First-principles data

Compound	Space group	System	Functional	Remark	Result	expt.
PbFCl-type LaSF	-	under biaxial strain of +1% in the (001) plane, other dimensions fixed	LDA	-	hole effective mass (harmonic mean over directions) 1.149 m₀; strain energy 2.820 meV atom⁻¹; average in-plane stress (tensile positive) 2.416 GPa	-
Pd₂ScSb	Immm	-	PBEsol+SOC	-	mean density of states in a window of roughly ±0.4 eV centred on EF 0.283 states/eV per atom; structural energy difference relative to the Fm3̄m form -13.16 meV atom⁻¹	-
S	C2/m	at p = 2 GPa	r²SCAN+D3(BJ)	-	cell volume per atom 21.4 A^3/atom	S (Fddd) at ambient pressure: volume 25.78 Å³/atom (diffraction)
GaNi₂W	P4/mmm	-	MACE-MPA-0 (machine-learned potential)	without LO-TO splitting	highest-frequency Γ mode without LO–TO splitting 213 cm^-1	-
SnCo₂	P6₃/mmc	-	r2SCAN	-	enthalpy of formation 0.28 eV/atom	-
Sc3Ni2Cd	P4/mmm	-	HSEsol	-	Poisson's ratio (Voigt–Reuss–Hill average) 0.265; polycrystalline longitudinal sound velocity 5.369 km s⁻¹; polycrystalline transverse sound velocity 3.035 km s⁻¹; Debye temperature from elastic constants 388.9 K	-
Cd₂Ag₂ScLaAs₄	P3m1	-	PET-OMAD-S (machine-learned potential)	-	enthalpy of formation -0.58 eV/atom	-
HgO	I4/mmm	-	HSE06	-	calculated Eg 0.00 eV	HgO (Pnma): band gap 2.2 eV (at an unstated temperature)
Ga4Bi3Sb	I4mm	on the lattice of In4Bi3Sb	PBEsol	doubtful	mean density of states in a window of roughly ±0.2 eV centred on EF 0.367 states/eV per atom	-
C8H6Se2	P21/c	-	rVV10	-	hole effective mass (harmonic mean over directions) 2.334 m₀	-
Cu₆Pt	Fmmm	in the CoCu₆ lattice	r2SCAN	-	mean density of states in a window of roughly ±0.2 eV centred on EF 0.315 states/eV per atom	-
Ga3Al3N4As2	P3m1	on the lattice of Ga3Al3N4P2	PBEsol	-	mean density of states in a window of roughly ±0.4 eV centred on EF 0.133 states/eV per atom	-
moganite (SiO₂)	-	-	non-SCC DFTB (tight binding)	-	cell volume per atom 12.5 A^3/atom	volume 12.67 Å³/atom (298 K, diffraction)
CdO	Fm3̄m	-4.5% strain applied along the [001] axis	MACE-MPA-0 (machine-learned potential)	-	cell volume per atom 13.5 A^3/atom	unstrained CdO (Fm-3m): volume 12.95 Å³/atom (diffraction)
SnGeSeTe	Pm	(001)-plane biaxial strain: -1.5%	r²SCAN+rVV10	-	a 4.653 angstrom; cell parameter along the b axis 4.042 angstrom; c lattice constant 11.61 angstrom; mass density 6.053 g/cm^3; mean nearest-neighbour distance 2.695 angstrom; shortest Ge–neighbor distance in the first coordination shell 2.523 angstrom	-
Al₂InN₂As	P3m1	-	PBEsol	-	enthalpy of formation -0.76 eV/atom	-